{"compound": "monoclinic ordered Hf0.75Zr0.25NCl", "space_group": "Cm, monoclinic", "system": "sheet, 1L nanosheet", "method": "PBE+D3(BJ)", "average electron effective mass [m_e]": 0.62}
{"compound": "half-Heusler hafnium nickel tin(110) surface", "system": "10.8 Å thick film", "method": "r2SCAN", "computed E_g [eV]": 0.00, "experiment": "HfNiSn (F-43m): band gap = 0.49 eV (roughly, above 200 K, from the activation of conduction, on a single crystal)"}
{"compound": "orthorhombic CuCsO", "space_group": "Cmcm, orthorhombic", "method": "PBEsol", "lattice constant a [angstrom]": 5.889, "length of lattice vector b [angstrom]": 10.36, "lattice constant c [angstrom]": 4.959, "experiment": "a = 5.899, b = 10.238, c = 5.086 Å (diffraction, on the paper's own axes)"}
{"compound": "rhombohedral ordered LiAgCl1.5Br0.5", "space_group": "R3m, rhombohedral", "method": "PBEsol", "K_0 [GPa]": 41}
{"compound": "manganese phosphide (MnP)", "system": "(100) film, ≈8 Å thick, P → B substitution at the outermost P sites", "method": "LDA", "work function φ [eV]": 5.44}
{"compound": "monoclinic Hf3Si3P8", "space_group": "C2, monoclinic", "system": "neutral P-on-Si antisite (4-fold site), 28-atom supercell, referenced to the pure elements", "method": "PET-OMat-S (machine-learned potential)", "E_form [eV]": 0.42}
{"compound": "trigonal lanthanum yttrium oxide (LaYO3)", "space_group": "P3m1, trigonal", "system": "(11-20) slab, 7.6 Å thick film", "method": "PBEsol", "average nearest-neighbour interatomic distance [angstrom]": 2.209, "slab thickness d between the centres of the outermost atoms [angstrom]": 5.930, "minimum interatomic distance [angstrom]": 2.133}
{"compound": "stishovite (silica)", "system": "(001) slab, 5.4 Å thick film", "method": "HSE06@PBE", "electron affinity χ [eV]": 3.07, "experiment": "SiO2 (phase not stated): electron affinity = 0.9 eV"}
{"compound": "monoclinic ordered Ta0.75Nb0.25As0.25P0.75", "space_group": "Cm, monoclinic", "method": "r2SCAN", "enthalpy of formation [eV atom⁻¹]": -0.94}
{"compound": "In3Ga3Se2Te4", "space_group": "Cm", "system": "sheet, 2 layers", "method": "HSE06@PBE", "remark": "doubtful", "electron affinity χ [eV]": 3.83}
{"compound": "trigonal ordered WS0.75Se0.75Te0.5", "space_group": "P3m1, trigonal", "system": "substitutional Bi on the Te site (site 1 of 2), substituted fraction x = 1/6", "method": "r²SCANh", "remark": "doubtful: the moment doesn't fit the electron count, so bands are partly filled on this k-mesh", "computed widest gap in the density of states around E_F [eV]": 0.393, "computed energy of the lowest unoccupied state relative to the highest occupied state [eV]": 0.000, "M_tot per cell [Bohr magnetons]": 0.500, "maximum site-projected spin moment [Bohr magnetons]": 0.117}
{"compound": "orthorhombic VTa2C3(010) surface", "space_group": "Immm, orthorhombic", "system": "4.4 Å thick film", "method": "PBEsol", "surface energy [J m-2]": 1.85}
{"compound": "zinc oxide (ZnO)", "system": "substitutional N on the O site, N doping level: 6.25%", "method": "PBE", "M_tot per cell [Bohr magnetons]": 0.994, "maximum site-projected spin moment [Bohr magnetons]": 0.400}
{"compound": "In2SnPb", "space_group": "I-42d", "method": "rev-vdW-DF2", "DOS within ~0.4 eV of E_F [states/eV per atom]": 0.533}
{"compound": "CoAgAs2", "space_group": "P-3m1", "system": "(11-20) surface, 3.8 Å film", "method": "SevenNet-l3i5 (machine-learned potential)", "surface energy [J m-2]": 0.71}
{"compound": "tetragonal PtIrO4", "space_group": "P-421m, tetragonal", "method": "MACE-MPA-0 (machine-learned potential)", "enthalpy of formation [eV atom⁻¹]": -0.77}
{"compound": "rhombohedral NbTi3CN3", "space_group": "R3m, rhombohedral", "system": "substitutional Mo on the Ti site (site 1 of 3), substituted fraction x = 1/12", "method": "PBEsol", "lattice constant a [angstrom]": 3.025, "lattice constant c [angstrom]": 29.65, "average bond length at the dopant site (6 nearest neighbors) [angstrom]": 2.158, "relative change in volume per atom [%]": 0.364}
{"compound": "rhombohedral ordered Si0.5Sn0.5", "space_group": "R3m, rhombohedral", "system": "substitutional As on the Sn site (next to 4 Sn), substituted fraction x = 1/16", "method": "PBEsol", "substitution energy E_sub [eV]": -0.10}
{"compound": "tetragonal ordered Ge2.5Si0.5N4", "space_group": "I-4, tetragonal", "system": "neutral vacant N site (next to 3 Ge), 28-atom supercell, referenced to the pure elements", "method": "LDA", "remark": "doubtful: it includes the strain energy of another functional's geometry", "E_form [eV]": 3.37}
{"compound": "silicon-XII(11-20) surface", "system": "H-terminated 11.8 Å slab", "method": "PBE", "slab thickness between the outermost non-H nuclei [angstrom]": 11.45, "minimum interatomic distance excluding H atoms [angstrom]": 2.321}
{"compound": "tetragonal yttrium nickel borocarbide (YNi2B2C)", "space_group": "I4/mmm, tetragonal", "system": "(100) slab, 3.5 Å thick film", "method": "PET-OMat-S (machine-learned potential)", "surface energy [J m-2]": 1.99}
{"compound": "rhombohedral ordered Ga0.5Al1.5O3", "space_group": "R3, rhombohedral", "system": "neutral vacant O site (site 2 of 2), 40-atom supercell, referenced to the pure elements", "method": "SevenNet-l3i5 (machine-learned potential)", "E_form [eV]": 6.97}
{"compound": "trigonal PtSSe", "space_group": "P3m1, trigonal", "system": "substitutional Cr on the Pt site, substituted fraction x = 1/9", "method": "rev-vdW-DF2", "DOS within ~0.4 eV of E_F [states/eV per atom]": 0.199, "spin polarization near the Fermi level [%]": 14.17, "M_tot per cell [Bohr magnetons]": 2.754, "maximum site-projected spin moment [Bohr magnetons]": 2.665}
{"compound": "hexagonal Sn4Ni7", "space_group": "P-6m2, hexagonal", "system": "neutral vacant Ni site (site 2 of 4), 33-site supercell", "method": "r2SCAN", "DOS within ~0.4 eV of E_F [states/eV per atom]": 0.583}